DFT results

Calculations on beta-Bi₂Mo₂O₉ with vdW-DF-cx yield an a of 11.825 angstrom, a cell length b of 10.797 angstrom, a unit-cell edge length c of 16.756 angstrom and a crystallographic angle β of 134.64 °.
With r2SCAN+D4, we obtain for cotunnite-type BaBr₂ an a of 8.277 angstrom, a cell length b of 4.965 angstrom and a unit-cell edge length c of 9.949 angstrom. Measurements on BaBr2 (Pnma) find a = 8.276, b = 4.956, c = 9.919 Å (quoted from Brackett et al., on the paper's own axes).
With DFT-HSE06, we obtain for T′-Nd2CuO4 in I4/mmm an a of 3.950 angstrom and a unit-cell edge length c of 12.230 angstrom. Measurements on it find a = 3.941, c = 12.163 Å (Nd2CuO4 type (T')).
Calculations on rock-salt CsH with revPBE yield an a of 6.612 angstrom. Experiment gives it a = 6.38 Å (NaCl type (B1)).
Calculations on AsI3 in R-3 with r2SCANh yield an a of 7.393 angstrom and a unit-cell edge length c of 22.077 angstrom. In the lab, it shows a = 7.18 Å (hR8).
With revPBE, we obtain for Zr5Pb3 in P63/mcm an a of 8.701 angstrom and a unit-cell edge length c of 5.908 angstrom. Measurements on it find a = 8.53 Å (Mn5Si3 type).
With LAK, we obtain for rock-salt YN in Fm-3m an a of 4.935 angstrom. Experimentally, it has a = 4.877 Å (diffraction).
Calculations on ilmenite NaBiO₃ with r2SCAN+rVV10 yield an a of 5.570 angstrom and a unit-cell edge length c of 15.706 angstrom. Experimentally, NaBiO3 (R-3) has a = 5.567, c = 15.989 Å (neutron powder diffraction).
Calculations on SnNb₂O₆ in C2/c with vdW-DF2 yield an a of 17.610 angstrom, a cell length b of 4.999 angstrom, a unit-cell edge length c of 5.769 angstrom and a crystallographic angle β of 91.89 °. When SnNb2O6 (C2/c) is measured, a = 17.12 Å (film, 20 nm, X-ray diffraction, on the paper's own axes).
With DFT-PBE, we obtain for NaVSi₂O₆ pyroxene an a of 9.783 angstrom, a cell length b of 8.790 angstrom, a unit-cell edge length c of 5.349 angstrom and a crystallographic angle β of 106.67 °. In the lab, it shows a = 9.634, b = 8.741, c = 5.296 Å (on the paper's own axes).
With B3LYP, we obtain for rutile-type RuO₂ an a of 4.546 angstrom and a unit-cell edge length c of 3.128 angstrom. When it is measured, a = 4.51, c = 3.11 Å (tetragonal).
Calculations on β-FeB in Pnma with PBE+D3 yield an a of 5.352 angstrom, a cell length b of 2.926 angstrom and a unit-cell edge length c of 3.964 angstrom. Experiment gives it a = 5.493 Å (polycrystal, XRD, on the paper's own axes).
With BLYP, we obtain for NaCl-type ThN an a of 5.242 angstrom. As measured, it has a = 5.159 Å (NaCl type, 298 K, melted in 1.5 atm N2, purest sample, Debye-Scherrer X-ray diffraction).
With MS2, we obtain for K4Si23 in Pm-3n an a of 10.247 angstrom. When K4Si23 (Pm-3n) is measured, a = 10.275 Å (clathrate I).
Calculations on K2NiF4-type Ba₂ZrS₄ with DFT-PBEsol yield an a of 4.926 angstrom and a unit-cell edge length c of 15.571 angstrom. In the lab, Ba2ZrS4 (I4/mmm) shows a = 4.854, c = 15.911 Å (single crystal, 100 K, single-crystal X-ray diffraction).
Calculations on zircon-type YCrO₄ with PBE0 yield an a of 7.110 angstrom and a unit-cell edge length c of 6.216 angstrom. As measured, it has a = 7.089, c = 6.281 Å (zircon, 300 K, powder XRD).